First-principles data

crystal, symmetry, theory, mean atomic volume [A^3/atom], measured
La3AgZn3, Imm2, r²SCAN, 25, -
SrZn2As2, I4/mmm, r²SCAN, 22, -
GdPaRh2, P21/m, r²SCAN, 22, -
BaMg2Al2, I4/mmm, r²SCAN, 28, -
CoAl12, Im-3, r²SCAN, 16, -
Gd3Co4Sn13, Pm-3n, r²SCAN, 22, -
CoSn6Sb, C2/m, r²SCAN, 28, -
Rb3Cu8S6, C2/m, r²SCAN, 19, volume 19.62 Å³/atom (diffraction)
Ag5CrCl8, Cmmm, r2SCAN+U, 24, -
Rb3Ag2MgBr9, P-3m1, r2SCAN+rVV10, 30, -
ZnMn5Cl12, C2/m, r2SCAN+U+rVV10, 23, -
Mg2Ag3, Fdd2, r²SCAN, 18, -
Y6P3TeSe2, C2/m, r²SCAN, 24, -
Y4Sb3Te, Pmmm, r2SCAN+rVV10, 29, -
VMoSi4, C2/m, r²SCAN, 13, -
Pu2TiF8, C2/m, r2SCAN+U, 15, -
TiMnIrGa, I-4m2, r²SCAN, 14, -
Y6Ni2Bi, Immm, r²SCAN, 26, -
CsCdHSe2, Cmme, r2SCAN+rVV10, 27, -
Ag2AlF5, Cmcm, r²SCAN, 14, -
Zn3Mn2Si4O14, C2/c, r2SCAN+U, 11, -
SrPdAu4, P-6m2, r²SCAN, 21, -
Pd5Pt5Au2, P-1, r²SCAN, 15, -
CaPuBr4, C2/m, r2SCAN+rVV10, 33, -